Formula  Symmetry  System  Method  Result  experimental value
tetragonal rubidium hexabromotellurate  -  -  r²SCAN+rVV10  net magnetic moment 0.00 μB/atom  -
europium(II) chloride (EuCl₂)  Fm3̄m, cubic  -  harmonic phonons (r²SCAN+rVV10, with PBE+U's Born charges)  lowest optical phonon at Γ (negative if imaginary) by r2SCAN 130 cm⁻¹; highest phonon at Γ without the LO shift by r2SCAN 196 cm⁻¹; lowest phonon among the waves that double the cell (negative if imaginary) by r2SCAN 53 cm⁻¹; most imaginary phonon (negative, or 0 if there is none) by r2SCAN 0 cm⁻¹; top of the phonon spectrum by r2SCAN 219 cm⁻¹; mean phonon frequency by r2SCAN 132 cm⁻¹  -
Ba₂Ac₄CoIn₂  Immm, orthorhombic  -  r2SCAN  density 7.00 g/cm³; energy above competing phases 100 meV/atom; cohesive energy 3.28 eV/atom; states at Fermi level 0.78 per eV per atom  -
2H-WSe2  P63/mmc  -  rev-vdW-DF2  formation energy -0.55 eV/atom  formation enthalpy = -185.3 kJ/mol (298 K)
KHg2-type SrAl₂  -  -  r2SCAN  bulk modulus 47 GPa  -
Cs₅AuSeI₂  P4/nmm, tetragonal  -  r²SCAN+rVV10  density 4.84 g/cm³; energy above competing phases 39 meV/atom; cohesive energy 2.75 eV/atom  -
SrCrRhO₄  P2₁/m, monoclinic  -  r²SCAN+U  calculated band gap 1.99 eV  -
LiSrFeF₆  P2₁/c, monoclinic  -  r²SCAN+U  formation energy -3.31 eV/atom  -
YGaF₆  P3̄1c, trigonal  -  PBE  density 3.72 g/cm³; energy above competing phases 16 meV/atom; cohesive energy 5.07 eV/atom  -
MgSb2O6  P42/mnm  -  r2SCAN  volume 11.2 Å³/atom  volume = 10.97 Å³/atom (diffraction)
ferric oxide (Fe₂O₃)  Pnma, orthorhombic  -  r²SCAN+U  largest atomic moment 3.91 μB; magnetisation 0.00 T; lead of parallel spins over the best other order -254.3 meV per magnetic atom  Fe2O3 (maghemite): saturation magnetisation = 0.535 T; Fe2O3 (α, corundum, R-3c): ordered moment = 5 μB (for Fe, approximate, neutron diffraction)
Si₁₆Sb₈As₃₀Te₉  P3̄, trigonal  ISPIN = 1  r²SCAN+rVV10  bulk modulus 31 GPa  -
LiHCO3  Cc  -  HSE06  calculated least direct gap 7.47 eV; density 1.91 g/cm³  -
Rb₃Mn₂As₂Cl  I4mm, tetragonal  -  r²SCAN+rVV10  net magnetic moment 0.00 μB/atom  -
Ti₃B₅C  P6̄2m, hexagonal  -  r2SCAN  formation energy -0.93 eV/atom  -
La₃Ce₄Th₄  I4/mmm, tetragonal  -  r2SCAN  shear modulus 28.1 GPa; Young's modulus 67.6 GPa  -